Simulation summary

* TaPd6Al (space group P4/mmm): HSE06 density of states N(E) averaged over approximately EF ± 0.2 eV 0.105 states/eV per atom, Hill shear modulus 95.51 GPa, aggregate Young's modulus Y (VRH) 246.9 GPa, C11 300.9 GPa, C12 148.7 GPa, C13 149.7 GPa
* ordered Sn0.4Si0.1Ge0.5 (space group Imm2), -1% biaxial strain in the (010) plane: r2SCAN density of states N(E) averaged over approximately EF ± 0.2 eV 0.050 states/eV per atom, strain energy 2.101 meV per atom, average in-plane stress (tensile positive) -1.230 GPa
* SnMoS4 (space group Cm): r²SCAN+rVV10+SOC density of states N(E) averaged over approximately EF ± 0.2 eV 0.294 states/eV per atom
* Pd3Hg (space group I4/mmm): HSE06 density of states N(E) averaged over approximately EF ± 0.2 eV 0.338 states/eV per atom, mean Fermi speed 4.704 10⁵ m/s
* CaCu2Al3 (space group P6/mmm): GAM density of states N(E) averaged over approximately EF ± 0.2 eV 0.255 states/eV per atom
* Mg3TaIr4 (space group P4/mmm): LDA density of states N(E) averaged over approximately EF ± 0.2 eV 0.208 states/eV per atom
* AuCu2Zn (space group I-4m2): r²SCAN+rVV10 density of states N(E) averaged over approximately EF ± 0.2 eV 0.278 states/eV per atom, mean Fermi speed 11.68 10⁵ m/s
* Ca2Pd3Cu (space group R-3m), on the lattice of Ca2Pd3Ag: WC density of states N(E) averaged over approximately EF ± 0.2 eV 0.445 states/eV per atom
* Au2AgCuIn2 (space group P-4m2): PBEsol density of states N(E) averaged over approximately EF ± 0.2 eV 0.366 states/eV per atom
* ZrAuCuZn (space group F-43m): r2SCAN density of states N(E) averaged over approximately EF ± 0.2 eV 0.339 states/eV per atom, mean Fermi speed 5.741 10⁵ m/s, polarization-averaged intraband plasma energy 4.259 eV, directionally averaged resistivity–mean free path product 16.23 10⁻¹⁶ Ω m²
* hexagonal MnCoGe: LDA density of states N(E) averaged over approximately EF ± 0.2 eV 0.914 states/eV per atom, spin polarization near the Fermi level -14.98 %, largest local spin magnetic moment μ_spin 2.609 μB [experiment: ordered moment 2.4 μB (hexagonal Ni2In-type, for Mn, NMR)]
* C54 TiSi2 (space group Fddd), -1% biaxial strain in the (010) plane: r2SCAN density of states N(E) averaged over approximately EF ± 0.2 eV 0.337 states/eV per atom, polarization-averaged intraband plasma energy 5.348 eV, directionally averaged resistivity–mean free path product 12.15 10⁻¹⁶ Ω m², strain energy 4.030 meV per atom, average in-plane stress (tensile positive) -4.864 GPa [experiment: unstrained TiSi2 (Fddd): plasma energy 4.2 eV (Drude fit to optical constants)]